Calculated properties

MnBiSbTe4, Sn replacing Sb in a sheet, site fraction 1/4; DFT (PBE); calculated largest energy gap near the Fermi level 0.223 eV; calculated HOMO-LUMO gap 0.000 eV
ScInGa4Al6N12 in P1; MACE-MPA-0 (machine-learned potential); compression modulus 164 GPa
HfNbCN in P3m1, (11-20) surface plane, thickness t = 7.7 Å; SevenNet-l3i5 (machine-learned potential); surface energy 2.45 J m-2
Mg2Pt3O8 in R-3m, (0001) surface, 4.8 Å film; DFT (PBEsol); surface energy 0.81 J m-2
Cu2ZnSnS4 in I-4, neutral Zn vacancy, 32-atom cell; LDA+U (remark: doubtful: the moment doesn't fit the electron count, so bands are partly filled on this k-mesh); net spin magnetic moment per cell 0.577 μ_B; largest single-site spin moment (m_max) 0.033 μ_B
CaGaN in P4/nmm, C replacing N, site fraction 1/8; DFT (PBEsol); substitution energy 3.46 eV
Hf2SnS6 in C2/m, 2D sheet, layer number N = 1; PW91; hole effective mass (harmonic mean over directions) 0.367 m_e
HfZrV2Te8 in P2/m; DFT-LDA; calculated band-gap energy 0.00 eV
D023 ZrAl3; SevenNet-l3i5 (machine-learned potential); formation energy per atom -0.50 eV per atom [measured: formation enthalpy -206 kJ/mol (at 298 K, by solution calorimetry)]
Hf3W3C5 in Cm, neutral vacancy on the W sublattice (site 2 of 2), 33-atom supercell, referenced to the pure elements; DFT (PBEsol); formation enthalpy 3.52 eV
InGaPAs in P3m1, neutral vacancy on the In sublattice (next to 4 As), 32-atom supercell, referenced to the pure elements; PET-OMat-S (machine-learned potential); formation enthalpy 2.18 eV
Cd4S3O in P-43m; DFT (PBEsol); formation energy per atom -0.69 eV per atom